Computed values

Formula & Symmetry & Case & Functional & Remark & Result & observed \\
\hline
monoclinic FrAg2CuS2 & C2/m, #12 & - & r2SCAN & - & transverse wave speed c_T in a polycrystalline solid 1.226 km s⁻¹; elastic Debye temperature θ_D 128.8 K & - \\
monoclinic TiMo3Se5Te3 & Cm, #8 & biaxially strained by +2.25% in the (100) plane & r²SCAN+D3(BJ) & - & average DOS within approximately ±0.4 eV of the Fermi level 0.386 states/eV per atom; total energy per atom referenced to zero strain 9.788 meV/atom; direction-averaged in-plane stress σ_ip (positive for tension) 2.864 GPa & - \\
GeSbTe3 & P21/m & +2.25% shear strain between [010] and [100] & rev-vdW-DF2 & - & calculated VBM–CBM gap 0.0 eV & - \\
tetragonal Hf2Pt2Co2ZnGa & P-4m2, #115 & +2.25% [110] uniaxial strain, lateral dimensions fixed & PBEsol & - & average DOS within approximately ±0.2 eV of the Fermi level 0.612 states/eV per atom; electron spin polarization in an energy window around E_F -14.07 %; largest on-site spin moment 0.987 μ_B; uniaxial normal stress (compression negative) 3.650 GPa & - \\
monoclinic Ag9Cu & C2/m, #12 & ε_[001] = +2%, uniaxial & optB88-vdW & - & average DOS within approximately ±0.2 eV of the Fermi level 0.241 states/eV per atom & - \\
orthorhombic Mn5Fe & Amm2, #38 & - & r2SCAN & - & mean atomic volume 10 Å³ per atom & - \\
hexagonal Fe5Si & P-62m, #189 & - & BLYP & - & average DOS within approximately ±0.2 eV of the Fermi level 1.155 states/eV per atom; electron spin polarization in an energy window around E_F -49.12 %; largest on-site spin moment 2.380 μ_B & - \\
tetragonal VNi & P4/mmm, #123 & - & MACE-MPA-0 (machine-learned potential) & - & elastic tensor component C44 121.7 GPa; ν (Hill average) 0.304; v_L (polycrystal) 6.282 km s⁻¹; transverse wave speed c_T in a polycrystalline solid 3.331 km s⁻¹; elastic Debye temperature θ_D 483.5 K & - \\
tetragonal CaPtGa6 & P4/mmm, #123 & biaxially strained by -0.5% in the (001) plane & r2SCAN & - & average DOS within approximately ±0.2 eV of the Fermi level 0.270 states/eV per atom & - \\
tetragonal Zn4Sb2S & I4/mmm, #139 & - & HSE06 & - & calculated VBM–CBM gap 0.0 eV & - \\
Au2TiF6 & P-31m & - & PET-MAD-S 1.6+D3(BJ) (machine-learned potential) & doubtful: the cell is unstable against strain in DFT & K_0 85 GPa & - \\
orthorhombic AuGa & Pnma, #62 & - & PET-MAD-S 1.6 (machine-learned potential) & - & mean atomic volume 18 Å³ per atom & volume 17.14 Å³/atom (diffraction) \\
trigonal PbHgS2 & P3m1, #156 & external pressure of 2 GPa & LDA & - & direction-averaged hole mass m_h (harmonic mean) 0.522 m₀ & - \\
B2PSb & I-42d & - & HSE06 & - & elastic tensor component C33 268.9 GPa; elastic tensor component C44 152.9 GPa; ν (Hill average) 0.148; hardness (Vickers, empirical estimate) 19.50 GPa; v_L (polycrystal) 7.862 km s⁻¹; transverse wave speed c_T in a polycrystalline solid 5.054 km s⁻¹ & - \\
orthorhombic SnSi2O6 & C222, #21 & C222 ordering, 33% unlike pairs & PBEsol & - & formation enthalpy -2.3 eV atom⁻¹ & - \\
orthorhombic Sc2CoAs & Amm2, #38 & biaxially strained by +2.4% in the (010) plane & PBEsol & - & calculated VBM–CBM gap 0.0 eV & - \\
high-temperature La2WO6 & - & biaxially strained by -2.25% in the (001) plane & PBEsol & - & mean atomic volume 14 Å³ per atom & unstrained La2WO6 (Pmn21): volume 15.04 Å³/atom (298 K, diffraction) \\
Sc5AlN6 & P4/mmm & - & PBEsol & - & mean atomic volume 11 Å³ per atom & - \\
monoclinic Ag5Te2Se & C2/c, #15 & biaxially strained by +1.2% in the (001) plane & r2SCAN & - & calculated VBM–CBM gap 0.0 eV & - \\
InGa3P2Sb2 & Cc & - & r2SCAN & - & energy relative to the ordered Cmm2 structure 6.553 meV/atom & - \\
tetragonal Sc5IrIn4 & P4/mmm, #123 & biaxially strained by +1% in the (001) plane & SCAN+rVV10 & - & average DOS within approximately ±0.2 eV of the Fermi level 0.704 states/eV per atom & - \\
trigonal W4Se5Te3 & P3m1, #156 & biaxially strained by -1% in the (0001) plane & HSE06@PBE & - & calculated VBM–CBM gap 0.8 eV & - \\
orthorhombic TiGeO4 & Cmmm, #65 & - & LDA & - & calculated VBM–CBM gap 1.2 eV & - \\
RaCaScPO6 & F-43m & - & PET-MAD-S 1.6 (machine-learned potential) & - & K_0 178 GPa & - \\
tetragonal TaFe6Ga & P4/mmm, #123 & ε_[001] = -3%, uniaxial & PBEsol & - & strain averaged over the two transverse directions 1.228 % & - \\
SrRuO3 & I4/mcm & +1.2% biaxial strain in the (100) plane & r2SCAN & - & mean atomic volume 12 Å³ per atom & unstrained SrRuO3 (Pnma): volume 12.08 Å³/atom (diffraction) \\
orthorhombic Ca2YPt2PdGa3 & Amm2, #38 & external pressure of 3 GPa & r2SCAN & - & mean atomic volume 19 Å³ per atom & - \\
tetragonal TaAu2Cu & P4/mmm, #123 & - & PET-OMat-S (machine-learned potential) & - & elastic tensor component C44 78.76 GPa; ν (Hill average) 0.364; v_L (polycrystal) 3.638 km s⁻¹; transverse wave speed c_T in a polycrystalline solid 1.683 km s⁻¹; elastic Debye temperature θ_D 222.7 K & - \\
rhombohedral Ta3Mo4 & R3m, #160 & - & PBEsol+DMFT & - & maximum PM-phase persistent d-shell moment 0.060 μ_B; maximum short-time (τ = 0) d-shell moment 1.765 μ_B; mass enhancement m*/m 1.049 & - \\
tetragonal La2Rh4FeBi3 & P-4m2, #115 & - & N12 & not the ground state & net magnetization 0.3 μB per atom & - \\
tetragonal Sc2OS2 & P4/nmm, #129 & biaxially strained by +3.6% in the (001) plane & TM & - & total energy per atom referenced to zero strain 26.93 meV/atom; direction-averaged in-plane stress σ_ip (positive for tension) 6.865 GPa & - \\
tetragonal MnCu5Sb & P4/mmm, #123 & - & PBEsol+SOC & - & calculated VBM–CBM gap 0.0 eV & - \\